Calculated properties

Formula  Space group  Case  Theory  Average volume per atom [Å³/atom]  expt.
C$_{10}$H$_{12}$As$_2$  P$\bar{1}$  -  PET-OMat-S+D3(BJ) (machine-learned potential)  10.4  -
ScMoN$_2$  Pmm2  -  PBEsol  10.4  -
Cd$_2$Hg$_8$Se$_3$STe$_6$  Pm  -  PBEsol  31.9  -
V$_6$CrGe  Pm$\bar{3}$  under an applied pressure of 9 GPa  r2SCAN  12.5  -
K$_2$AlF$_6$  P$\bar{3}$m1  under an applied pressure of 15 GPa  r2SCAN  10.9  -
BaPdSiGe2  I4mm  +1.5% biaxial strain in the (001) plane  r2SCAN  21.4  -
Sr4PdAu3  Pmm2  -  PBEsol  28.0  -
Mo$_5$Ni$_4$  I4/mmm  under uniaxial strain of -1% in the [110] direction  PBEsol  13.1  -
Cs$_2$SiH$_6$  Fm$\bar{3}$m  under uniaxial strain of -2% in the [001] direction  r2SCAN  17.1  -
PbS  Pm$\bar{3}$m  -  r2SCAN+D3(BJ)  23.5  PbS (Fm-3m): volume = 26.06 Å³/atom (250 K, diffraction)
BaVNiP$_2$  I$\bar{4}$m2  -  LDA  18.3  -
CrPt  P4/mmm  -  r2SCAN  14.4  -
SbCl$_5$  P6$_3$/mmc  under an applied pressure of 1.5 GPa  rev-vdW-DF2  28.4  SbCl5 (P63/mmc) at ambient pressure: volume = 31.50 Å³/atom (diffraction)
TaCu$_4$Al$_5$  P4/mmm  -  r2SCAN  13.6  -
LaLi$_2$Au$_3$  P4/mmm  -  PBEsol  18.2  -
LaZnHfAs$_3$  P2$_1$/m  under uniaxial strain of +1.2% in the [001] direction  PBEsol  22.1  -
NbCo$_4$Al$_3$  I4/mmm  biaxially strained by -1% in the (001) plane  r2SCAN  12.1  -
AuAgF$_6$  P312  -  SevenNet-0 (machine-learned potential)  15.0  -
Lu$_4$P$_3$Bi  Pm$\bar{3}$m  -  PBEsol  22.5  -
C14H24Pb2  C2/m  -  r2SCAN+D3(BJ)  10.8  -
brookite TiO2  Pbca  +1.5% biaxial strain in the (001) plane  PBEsol  10.9  unstrained TiO2 (Pbca): volume = 10.72 Å³/atom (diffraction)
Sc2Se3  Fddd  -2% biaxial strain in the (001) plane  SG4  22.5  -
Mg2GaVO6  R3  -  WC  10.1  -
Bi8Te3  R-3m  -1.5% biaxial strain in the (0001) plane  GFN1-xTB (tight binding)  32.1  -